According to DFT-PBEsol, scandium indium aluminum nitride (ScIn2AlN4) (#82) has a static dielectric constant of 11.6.

According to DFT-r2SCAN, WTeO6 (R-3) (remark: doubtful: two programs disagree under PBEsol) has a static dielectric constant of 34.3.

At the DFT-PBEsol level, Mg6S5Se (#12) shows a static dielectric constant of 15.6.

According to DFT-r2SCAN, rubidium cadmium indium fluoride (RbCdInF6) (#149) has a static dielectric constant of 5.1.

According to DFT-PBEsol, alarsite (AlAsO4) has a static dielectric constant of 5.3.

At the r2SCAN+D3(BJ) level, cadmium tantalum oxide (CdTa2O6) (#12) shows a static dielectric constant of 14.0.

At the DFT-PBEsol level, strontium titanium oxide (Sr6TiO8) (#225) shows a static dielectric constant of 21.4.

According to DFT-PBEsol, K2CdGeS4 (#5) (at the lattice parameters of K2CdSnS4) has a static dielectric constant of 11.3.

According to DFT-PBEsol, Li4CuNBrCl (#44) (remark: doubtful) has a static dielectric constant of 9.4.

According to DFT-r2SCAN, Ca2As2O7 (#2) has a static dielectric constant of 10.1.

At the DFT-PBEsol level, strontium calcium cadmium selenide (SrCa2Cd3Se6) (#5) shows a static dielectric constant of 32.9.

According to DFT-PBEsol, sodium lutetium sulfide (NaLuS2) (#166) (+1.5% isotropic strain within the (0001) plane) has a static dielectric constant of 13.8.

At the DFT-r2SCAN level, beryllium zinc telluride (BeZn3Te4) (#215) (-3% isotropic strain within the (001) plane) shows a static dielectric constant of 9.8.

According to DFT-PBEsol, IrAsS (#198) (at the lattice parameters of IrSbS) has a static dielectric constant of 21.8.

According to DFT-r2SCAN, lanthanum yttrium palladium oxide (LaY3Pd4O10) (#6) has a static dielectric constant of 17.6.

At the DFT-r2SCAN level, R-Nb2O5 (under +1.8% shear between [010] and [001]) shows a static dielectric constant of 21.7. In the lab, unstrained Nb2O5 (amorphous) shows a static permittivity of 41.4 (ac value).

According to DFT-PBEsol, MgNaAgSnS4 (#82) (+2.4% uniaxial deformation along [001]) has a static dielectric constant of 8.0.

At the DFT-PBEsol level, Li2SiSeS2 (Cc) shows a static dielectric constant of 7.2.

At the DFT-PBEsol level, barium strontium silver sulfide (BaSrAg4S4) (#12) (remark: doubtful) shows a static dielectric constant of 15.7.

According to DFT (LDA), rock-salt CaO (Fm-3m) (+1.6% biaxial strain in the (111) plane) has a static dielectric constant of 15.8. Measurements on unstrained CaO (Fm-3m) find a static permittivity of 11.1 (infrared dielectric response).

At the DFT-PBEsol level, indium gallium aluminum phosphide (In3GaAlP5) (#8) (remark: doubtful) shows a static dielectric constant of 13.1.

According to DFT-r2SCAN, lithium lanthanum lutetium telluride (Li2LaLuTe4) (#10) has a static dielectric constant of 24.4.

At the DFT-r2SCAN level, Ge2N2O (#36) (+2% uniaxial deformation along [010]) shows a static dielectric constant of 7.1.

At the DFT-PBEsol level, AgScGeO4 (#82) shows a static dielectric constant of 8.0.